Computed values

1. orthorhombic CsCu2Cl3 in Cmcm: r2SCAN meta-GGA unit-cell parameter a 9.814 Å, b-axis length 12.23 Å, lattice parameter c 5.262 Å, theoretical density 3.852 g/cc, average nearest-neighbor distance ⟨dNN⟩ 2.509 Å [measured: a = 9.49, b = 11.88, c = 5.61 Å (diffraction, on the paper's own axes)]
2. hexagonal La2SSe2 in P-6m2: DFT (PBE) unit-cell parameter a 4.635 Å, lattice parameter c 9.438 Å, theoretical density 4.424 g/cc, average nearest-neighbor distance ⟨dNN⟩ 2.924 Å
3. orthorhombic tantalum pentoxide (Ta2O5) in Cmmm, (100)-plane biaxial strain: -1%: DFT (PBEsol) unit-cell parameter a 3.872 Å, b-axis length 12.89 Å, lattice parameter c 3.827 Å, theoretical density 7.684 g/cc, average nearest-neighbor distance ⟨dNN⟩ 1.929 Å, smallest first-neighbour distance of tantalum 1.897 Å [measured: unstrained Ta2O5 (phase not stated): density = 8.2 g/cm³ (given as specific gravity)]
4. monoclinic ordered W0.25Mo0.75Se0.75Te1.25 in Pm: r2SCAN+D3(BJ) unit-cell parameter a 6.088 Å, b-axis length 3.415 Å, lattice parameter c 13.76 Å, theoretical density 7.814 g/cc, average nearest-neighbor distance ⟨dNN⟩ 2.655 Å, lattice angle β of the conventional cell 90.46 deg
5. monoclinic InGa3Al2N6 in Cm, (001)-plane biaxial strain: -1%: DFT (PBE) unit-cell parameter a 11.85 Å, b-axis length 3.207 Å, lattice parameter c 7.766 Å, theoretical density 5.380 g/cc, average nearest-neighbor distance ⟨dNN⟩ 1.935 Å, smallest first-neighbour distance of gallium 1.925 Å
6. hexagonal Na2SeO in P-6m2: DFT (PBE) unit-cell parameter a 4.302 Å, lattice parameter c 9.870 Å, theoretical density 2.958 g/cc, average nearest-neighbor distance ⟨dNN⟩ 2.390 Å, smallest first-neighbour distance of selenium 2.499 Å, distance from Se to its farthest first-shell neighbor 2.930 Å
7. rhombohedral PtNi3 in R-3m: DFT (PBEsol) unit-cell parameter a 2.599 Å, lattice parameter c 24.39 Å, theoretical density 12.96 g/cc, average nearest-neighbor distance ⟨dNN⟩ 2.472 Å
8. tetragonal ZrSi5N8 in I-4: DFT (PBEsol) unit-cell parameter a 6.688 Å, lattice parameter c 6.592 Å, theoretical density 3.872 g/cc, average nearest-neighbor distance ⟨dNN⟩ 1.759 Å
9. monoclinic ordered In0.25Al0.75As in Cm, under uniaxial strain of +1% in the [001] direction: DFT (PBEsol) unit-cell parameter a 13.52 Å, b-axis length 4.073 Å, lattice parameter c 7.146 Å, theoretical density 4.245 g/cc, average nearest-neighbor distance ⟨dNN⟩ 2.476 Å, smallest first-neighbour distance of indium 2.594 Å
10. Sn3V2O8, freestanding sheet: DFT (PBE) unit-cell parameter a 6.682 Å, b-axis length 9.939 Å, average nearest-neighbor distance ⟨dNN⟩ 1.823 Å, thickness between the outermost atoms 4.928 Å, smallest first-neighbour distance of oxygen 1.712 Å, distance from O to its farthest first-shell neighbor 1.762 Å
11. Sr2CuO2I2, freestanding sheet: DFT (PBEsol) unit-cell parameter a 4.002 Å, average nearest-neighbor distance ⟨dNN⟩ 2.547 Å, thickness between the outermost atoms 6.770 Å
12. tetragonal ordered Cd0.5Zn0.5Te in P-4m2: r2SCAN meta-GGA unit-cell parameter a 4.462 Å, lattice parameter c 6.386 Å, theoretical density 5.656 g/cc, average nearest-neighbor distance ⟨dNN⟩ 2.707 Å, shortest interatomic distance involving Cd 2.821 Å
13. orthorhombic ordered SnCdSe0.5Te1.5 in Pmm2: rev-vdW-DF2 unit-cell parameter a 4.319 Å, b-axis length 12.34 Å, lattice parameter c 4.339 Å, theoretical density 6.635 g/cc, average nearest-neighbor distance ⟨dNN⟩ 2.996 Å, smallest first-neighbour distance of tin 2.912 Å
14. tetragonal Hf2PdH2 in I4/mmm, (001)-plane biaxial strain: +3%: DFT (PBE) unit-cell parameter a 3.302 Å, lattice parameter c 11.72 Å, theoretical density 12.10 g/cc, average nearest-neighbor distance ⟨dNN⟩ 2.239 Å, smallest first-neighbour distance of hafnium 2.083 Å, distance from Hf to its farthest first-shell neighbor 2.083 Å
15. trigonal Al4ZrC4 in P-3m1, under uniaxial strain of +1% in the [1-100] direction: r2SCAN meta-GGA unit-cell parameter a 3.363 Å, lattice parameter c 21.96 Å, theoretical density 3.842 g/cc, average nearest-neighbor distance ⟨dNN⟩ 2.042 Å, smallest first-neighbour distance of aluminum 1.916 Å, distance from Al to its farthest first-shell neighbor 2.195 Å [measured: unstrained Al4ZrC4 (P-3m1): a = 3.325, c = 21.972 Å (X-ray powder diffraction)]
16. WRu3 in P63/mmc: DFT (PBEsol) unit-cell parameter a 5.446 Å, lattice parameter c 4.325 Å, theoretical density 14.56 g/cc, average nearest-neighbor distance ⟨dNN⟩ 2.673 Å
17. Zn4Te2SSe in Amm2, at 4 GPa: DFT (PBEsol) unit-cell parameter a 4.021 Å, b-axis length 8.046 Å, lattice parameter c 11.29 Å, theoretical density 5.708 g/cc, average nearest-neighbor distance ⟨dNN⟩ 2.396 Å, smallest first-neighbour distance of tellurium 2.534 Å
18. monoclinic Fe8Co5Ni3 in P2/m, (001)-plane biaxial strain: +1.6%: DFT (PBE) unit-cell parameter a 6.226 Å, b-axis length 3.118 Å, lattice parameter c 9.695 Å, theoretical density 8.172 g/cc, average nearest-neighbor distance ⟨dNN⟩ 2.463 Å, smallest first-neighbour distance of cobalt 2.461 Å
19. Co3Cu2 in Immm, +1.6% uniaxial strain along [100]: DFT-LDA unit-cell parameter a 2.474 Å, b-axis length 3.473 Å, lattice parameter c 12.13 Å, theoretical density 9.684 g/cc, average nearest-neighbor distance ⟨dNN⟩ 2.417 Å, smallest first-neighbour distance of copper 2.410 Å
20. MgNiTi2O6 in R3, at 5 GPa: DFT (PBEsol) unit-cell parameter a 4.984 Å, lattice parameter c 13.59 Å, theoretical density 4.681 g/cc, average nearest-neighbor distance ⟨dNN⟩ 1.890 Å, smallest first-neighbour distance of titanium 1.858 Å, distance from Ti to its farthest first-shell neighbor 2.082 Å
21. trigonal NbMo2 in P-3m1: DFT (PBE) unit-cell parameter a 4.519 Å, lattice parameter c 2.793 Å, theoretical density 9.575 g/cc, average nearest-neighbor distance ⟨dNN⟩ 2.765 Å, smallest first-neighbour distance of molybdenum 2.760 Å, distance from Mo to its farthest first-shell neighbor 2.793 Å
22. LaTaN2O in Fmmm: r2SCAN meta-GGA unit-cell parameter a 7.916 Å, b-axis length 8.032 Å, lattice parameter c 8.274 Å, theoretical density 9.189 g/cc, average nearest-neighbor distance ⟨dNN⟩ 2.148 Å, smallest first-neighbour distance of tantalum 2.039 Å
23. rhombohedral boron subphosphide (B6P) in R-3m, at 6 GPa: DFT (PBE) unit-cell parameter a 5.938 Å, lattice parameter c 11.71 Å, theoretical density 2.669 g/cc, average nearest-neighbor distance ⟨dNN⟩ 1.750 Å, smallest first-neighbour distance of boron 1.718 Å, distance from B to its farthest first-shell neighbor 1.897 Å [measured: B6P (R-3m) at ambient pressure: a = 5.989, c = 11.859 Å (powder X-ray diffraction), density = 2.6 g/cm³ (crystal or theoretical maximum density)]
24. orthorhombic lanthanum titanium trioxide in Pnma, (001)-plane biaxial strain: -0.75%: DFT (PBEsol) unit-cell parameter a 5.538 Å, b-axis length 7.775 Å, lattice parameter c 5.554 Å, theoretical density 6.520 g/cc, average nearest-neighbor distance ⟨dNN⟩ 2.081 Å, smallest first-neighbour distance of oxygen 1.978 Å [measured: LaTiO3 (orthorhombic perovskite, Pnma): a = 5.633, b = 5.617, c = 7.915 Å (300 K, Pbnm setting, x-ray diffraction, on the paper's own axes)]